First-principles data

| Compound | Space group | Method | d ln μ/d ln V of the magnetic moment μ | Bulk modulus B [GPa] | measured |
|---|---|---|---|---|---|
| NiMnN2 | I-42d | DFT (r2SCAN) | 1.86 | 179 | - |
| B2 C1 Fe2 La2 | C2/m | DFT (r2SCAN) | 4.22 | 91.6 | - |
| Y12Ni6In | Im-3 | DFT (r2SCAN) | 3.36 | 59.7 | - |
| Nb1 Sc1 Sn1 | P4/nmm | DFT (r2SCAN) | -0.18 | 103 | - |
| Ga3 Rh1 Y4 | Pmm2 | DFT (r2SCAN) | -1.91 | 75.1 | - |
| Ca5Al2N4 | Cmce | DFT (r2SCAN) | 1.31 | 74.7 | - |
| Mn3 Rh1 | I4/mmm | DFT (r2SCAN) | 0.64 | 120 | - |
| orthorhombic europium manganite | - | r2SCAN+U | 0.18 | 175 | bulk modulus 170 GPa (orthorhombic perovskite, 300 K, synchrotron powder XRD in diamond anvil cell) |
| Mn2 Se3 Ti1 | Pm | r2SCAN+rVV10 | 0.33 | 40.8 | - |
| Co1 Pd2 | Immm | DFT (r2SCAN) | -0.04 | 173 | - |
| Pd5Cu | C2/m | DFT (r2SCAN) | 1.32 | 179 | - |
| V4Fe3Co | P4/mmm | DFT (r2SCAN) | 2.63 | 142 | - |